Simulation summary

Within hybrid DFT (HSE06), PdSeTe in #11 is found to have a DOS within ~0.4 eV of E$_F$ of 0.361 states/eV per atom.
In$_6$NiRh$_5$ in #10 was studied in r²SCAN+rVV10, where its DOS within ~0.4 eV of E$_F$ equals 0.395 states/eV per atom.
Within DFT (r2SCAN), a neutral bismuth-site vacancy (VBi) (5-fold site) in Bi$_4$Pt$_2$Rh in #12 (supercell of 28 atoms) is found to have a DOS within ~0.4 eV of E$_F$ of 0.489 states/eV per atom.
Substitutional scandium on the yttrium site (ScY) (17-fold site) in Si$_3$Y in #139 (1 out of 8) was studied in DFT (r2SCAN), where its DOS within ~0.4 eV of E$_F$ equals 0.346 states/eV per atom.
Within hybrid DFT (HSE06), a neutral Au interstitial in CaPd3Au in Imma (30-atom cell) is found to have a DOS within ~0.4 eV of E$_F$ of 0.321 states/eV per atom.
Within DFT (PBEsol), Al$_3$IrTi$_2$ in #194 is found to have a DOS within ~0.4 eV of E$_F$ of 0.926 states/eV per atom, a degree of spin polarisation around E$_F$ of 0.10 % and a maximum site-projected spin moment of 0.425 μB.
Within DFT (PBEsol), Hf$_2$Sn in #63 is found to have a DOS within ~0.4 eV of E$_F$ of 0.632 states/eV per atom.
Cr substituting for Cu (2-fold site) in Cu4O3 in I41/amd (1 in 16) was studied in DFT (r2SCAN), where its DOS within ~0.4 eV of E$_F$ equals 0.230 states/eV per atom, its degree of spin polarisation around E$_F$ equals -3.02 % and its M$_{tot}$ per cell equals 11.57 μB.
Substitutional lead on the titanium site (PbTi) in FeB-type titanium monoboride (12.5% Pb-doped) was studied in HISS, where its DOS within ~0.4 eV of E$_F$ equals 0.304 states/eV per atom.
Ba$_5$P$_2$Sb in #69 was studied in HSEsol, where its DOS within ~0.4 eV of E$_F$ equals 0.445 states/eV per atom.
Within DFT (PBEsol), BiRh$_4$Sn$_3$Sr$_2$ in #115 is found to have a DOS within ~0.4 eV of E$_F$ of 0.594 states/eV per atom.
Co$_7$Ge$_3$Si$_3$Ti$_4$ in #160 was studied in DFT (r2SCAN), where its DOS within ~0.4 eV of E$_F$ equals 0.724 states/eV per atom.
Substitutional sodium on the calcium site (NaCa) (next to 4 Au and 3 Pt) in AuCa$_2$Pt in #38 (1 out of 12) was studied in DFT (r2SCAN), where its DOS within ~0.4 eV of E$_F$ equals 0.334 states/eV per atom.
Cu2GeTe3 in Cm was studied in BLYP, where its DOS within ~0.4 eV of E$_F$ equals 0.405 states/eV per atom.
Within HSE12, Al substituting for Ga in Zr6AuGa in Pm-3 (1 in 4) is found to have a DOS within ~0.4 eV of E$_F$ of 0.609 states/eV per atom.
In$_3$Ir (100) in #62 (3.7 Å slab) was studied in HSEsol, where its DOS within ~0.4 eV of E$_F$ equals 0.384 states/eV per atom.
Au$_4$Cr in #87 was studied in r²SCAN-L, where its DOS within ~0.4 eV of E$_F$ equals 0.500 states/eV per atom, its degree of spin polarisation around E$_F$ equals 40.23 % and its maximum site-projected spin moment equals 3.753 μB. Experimentally, it has an ordered moment of 3.2 μB (Au4X structure, for Cr, literature magnetic measurement).
Within DFT (PBEsol), substitutional chlorine on the tellurium site (ClTe) in AlCu$_2$Se$_2$Te in #8 (1 out of 6) is found to have a DOS within ~0.4 eV of E$_F$ of 0.457 states/eV per atom.
Within DFT (PBEsol), CoIr$_5$ in #6 is found to have a DOS within ~0.4 eV of E$_F$ of 1.263 states/eV per atom, a degree of spin polarisation around E$_F$ of 0.02 % and a maximum site-projected spin moment of 1.457 μB.
Within HISS, CaPtGa6 in P4/mmm is found to have a DOS within ~0.4 eV of E$_F$ of 0.233 states/eV per atom.
Substitutional niobium on the zirconium site (NbZr) (14-fold site) in PdRu$_5$Zr$_6$ in #12 (1 out of 12) was studied in hybrid DFT (HSE06), where its DOS within ~0.4 eV of E$_F$ equals 0.385 states/eV per atom.
Pd4Au3In2 in C2/m was studied in DFT (PBEsol), where its DOS within ~0.4 eV of E$_F$ equals 0.344 states/eV per atom, its shear modulus (VRH average) equals 38.68 GPa, its Hill Young's modulus E$_H$ equals 107.6 GPa, its Poisson's ratio (Hill) equals 0.391, its longitudinal wave speed c$_L$ in a polycrystal equals 3.932 km/s and its transverse sound velocity v$_t$ of the polycrystalline aggregate equals 1.662 km/s.
YScAu2Ge2 in P3m1 was studied in DFT (PBEsol) (remark: doubtful: the average over energy may be far from the value at the Fermi level itself, and can even change the other way), where its DOS within ~0.4 eV of E$_F$ equals 0.350 states/eV per atom.
Within r²SCAN+SOC, gamma-titanium aluminide in #123 is found to have a DOS within ~0.4 eV of E$_F$ of 0.807 states/eV per atom.